Computed values

NiCo2Rh in P4mm, neutral cobalt on the nickel site, 32-atom cell by r2SCAN → average nearest-neighbor outward relaxation at the defect site 0.004 Å, maximum change in position of a host atom 0.027 Å
ordered In0.5Ga0.5S in C2/m by HSE06+D3(BJ) → theoretical VBM–CBM gap 2.07 eV
(110) VMgO3 surface in Cmcm, 14.0 Å film by LDA → ionisation energy 4.12 eV
CrFe3Ir4 in I4/mmm, (100) surface, 9.3 Å film by PBEsol (remark: doubtful) → net magnetic moment μ 0.78 μB/atom
(100) InNi2La2 surface in P4/mbm, 3.8 Å film by PBEsol → work function φ 2.49 eV
CrB4 in Immm by PET-OMat-S (machine-learned potential) → average volume per atom 7.4 Å³/atom; vs expt.: volume = 7.48 Å³/atom (293 K, diffraction)
VHfS2Se2 in C2/m, nanosheet, 2 layers by rVV10 → mean density of states in a window of roughly ±0.2 eV centred on EF 0.445 states/eV per atom, spin polarization near the Fermi level 85.73 %, largest atomic spin magnetic moment 1.142 μB
(10-10) In3AuYb3Ge2 surface in P-62m, 6.3 Å film by PBEsol → work function φ 3.57 eV
HfMo3Se2Te6 in P3m1, Bi substituting for Te (site 5 of 6), 1 in 24 by BEEF-vdW (remark: doubtful: it includes the strain energy of another functional's geometry) → substitution energy 1.42 eV
SrCu2Se2 in P-3m1 by HISS → theoretical smallest valence-to-conduction band gap at the same k-point 2.178 eV
BiInAu4Sb2 in I4/mmm by GAM → mean density of states in a window of roughly ±0.4 eV centred on EF 0.464 states/eV per atom
ordered Hf0.5Ti0.5Se1.25Te0.75 in Pm, nanosheet, 1 layer by optPBE-vdW (remark: doubtful: it includes the strain energy of another functional's geometry) → ΔHf -0.98 eV atom⁻¹
AlB2, (11-20)-cut slab, about 8 Å thick by WC → mean density of states in a window of roughly ±0.2 eV centred on EF 0.191 states/eV per atom
Ba2Sr4MgIn in P4mm by PBEsol → mean density of states in a window of roughly ±0.4 eV centred on EF 1.108 states/eV per atom
Hf2TiS4Se2, sheet by optPBE-vdW → E_vac − E_CBM 5.62 eV
PdBaTe in P63/mmc, yttrium substituting for barium, 1 in 8 by PBEsol → substitution energy 1.27 eV
MnGaGe in P4/nmm, Ta substituting for Ge, 1 in 8 by PBEsol → mean density of states in a window of roughly ±0.4 eV centred on EF 0.528 states/eV per atom, spin polarization near the Fermi level -35.87 %, total magnetization of the cell 11.49 μB, largest atomic spin magnetic moment 2.013 μB
MnCsF4 in P4/n, neutral fluorine vacancy defect (3-fold site), 24-atom cell by PBEsol → theoretical HOMO-LUMO gap 0.000 eV
PuNa3O4 in Fmmm by PBEsol → largest atomic spin magnetic moment 2.618 μB
(100) BiMnCuSe3 surface in P21/m, 15.1 Å film by LDA (remark: not the ground state) → largest atomic spin magnetic moment 4.061 μB
Rh8W in I4/mmm by r2SCAN → length of lattice vector a 8.101 Å, lattice parameter c 3.814 Å, density 13.36 g/cm3, average distance from each atom to its closest neighbor 2.659 Å, minimum distance between any two atoms 2.633 Å
CuZnRhO4 in Imma, Cd substituting for Zn, 1 in 4 by PBEsol → substitution energy 0.87 eV
YNi4Ga6 in P-6m2, neutral Ni-on-Ga antisite (12-fold site), 33-atom cell by HSE06 → mean density of states in a window of roughly ±0.4 eV centred on EF 0.316 states/eV per atom
ordered Hf0.25Zr1.75N2O in Imm2 by MS-B86bl (remark: doubtful) → CBM effective mass 0.34 m_e